Calculated properties

According to PET-MAD-S 1.6+D3(BJ) (machine-learned potential), MgCaLi2Cl6 (R3) has a volume per atom of 21.1 Å³ per atom. According to PBEsol, CuV2Ti (F-43m) has a volume per atom of 13.3 Å³ per atom. At the MACE-MPA-0 (machine-learned potential) level, K3Ta2PO9 (P-3m1) shows a volume per atom of 11.5 Å³ per atom. At the r²SCAN+rVV10 level, 1T-SiTe2 (P-3m1) (+2.4% isotropic strain within the (0001) plane) shows a volume per atom of 28.7 Å³ per atom. According to MACE-MPA-0 (machine-learned potential), AlAgCo2 (Fmmm) has a volume per atom of 13.3 Å³ per atom. According to r2SCAN, RbK2LuBr6 (R3) has a volume per atom of 39.1 Å³ per atom. According to SCAN, hcp In has a volume per atom of 26.0 Å³ per atom. Experimentally, In (I4/mmm) has a volume of 26.14 Å³/atom (diffraction). At the PBEsol level, Al2InBN4 (P-42m) (uniaxial strain ∥ [001]: +1.2%) shows a volume per atom of 10.3 Å³ per atom. According to HSE06, Co4Fe3Ge2 (P-3m1) (remark: doubtful) has a volume per atom of 12.0 Å³ per atom. According to AM05, SnLiCsBr4Cl2 (C2) has a volume per atom of 36.7 Å³ per atom. According to r2SCAN, CuSr2LiAs2 (P-6m2) has a volume per atom of 22.9 Å³ per atom. At the mBEEF level, CdHg2Te3 (Imm2) shows a volume per atom of 35.0 Å³ per atom. At the HSE06 level, GaIn2La3 (P-3m1) shows a volume per atom of 29.6 Å³ per atom. According to PBEsol, Hg2Cd4Se2TeS3 (C2) (2 GPa) has a volume per atom of 26.5 Å³ per atom. According to SCAN+rVV10, Pb5HgTe6 (C2/m) has a volume per atom of 32.7 Å³ per atom. According to OFR2, SrO2 (Cmcm) (-1% isotropic strain within the (001) plane) has a volume per atom of 16.8 Å³ per atom. In experiments on unstrained SrO2 (I4/mmm), the volume is 13.76 Å³/atom (diffraction). According to HSE06, hexagonal close-packed Ti (uniaxial strain ∥ [0001]: +2%) has a volume per atom of 17.4 Å³ per atom. Measurements on unstrained Ti (P63/mmc) find a volume of 17.64 Å³/atom (diffraction). According to LDA, cubic Rb2SiF6 (Fm-3m) has a volume per atom of 14.9 Å³ per atom. According to r2SCAN, SnTi2PbO6 (R3m) has a volume per atom of 12.6 Å³ per atom. At the r²SCANh level, V2MgO6 (C2/m) (-1.6% isotropic strain within the (010) plane) shows a volume per atom of 12.4 Å³ per atom. In experiments on unstrained V2MgO6 (C2/m), the volume is 11.28 Å³/atom (diffraction). At the LDA level, Hf2S (P63/mmc) (+1.2% isotropic strain within the (10-10) plane) shows a volume per atom of 18.6 Å³ per atom. According to r2SCAN, V2Al3Zn3 (C222) (remark: doubtful) has a volume per atom of 14.4 Å³ per atom. According to r²SCAN+SOC, fcc Au (uniaxial strain ∥ [001]: +1.5%) (remark: doubtful: the k-mesh, or the interpolation on it, may be too coarse) has a volume per atom of 17.4 Å³ per atom. Experiment gives unstrained Au (Fm-3m) a volume of 16.88 Å³/atom (293 K, diffraction). At the HSE06 level, Cs3La2ScS6 (Cm) shows a volume per atom of 30.5 Å³ per atom. According to PBEsol, PbS (P21/m) (at 1.5 GPa) has a volume per atom of 27.2 Å³ per atom. As measured, PbS (Fm-3m) at ambient pressure has a volume of 26.06 Å³/atom (250 K, diffraction). According to TM, CuLaO2 (P63/mmc) (-0.5% isotropic strain within the (0001) plane) has a volume per atom of 17.9 Å³ per atom. In experiments on unstrained CuLaO2 (R-3m), the volume is 18.10 Å³/atom (diffraction). At the HSE06 level, Zn3Be2S2Se3 (R3m) shows a volume per atom of 19.5 Å³ per atom. According to HSE06, GaAuSe2 (P42/m) (-1% isotropic strain within the (110) plane) has a volume per atom of 33.9 Å³ per atom. At the rVV10 level, TiSn4S4Se6 (P3m1) (2 GPa) shows a volume per atom of 23.6 Å³ per atom. At the SevenNet-l3i5 (machine-learned potential) level, Zn2Li2AsP (Cm) shows a volume per atom of 16.2 Å³ per atom. At the PET-MAD-S 1.6 (machine-learned potential) level, Si2C (I-4m2) shows a volume per atom of 12.8 Å³ per atom. According to SCAN+rVV10, normal spinel TiMg2O4 (Fd-3m) has a volume per atom of 10.4 Å³ per atom.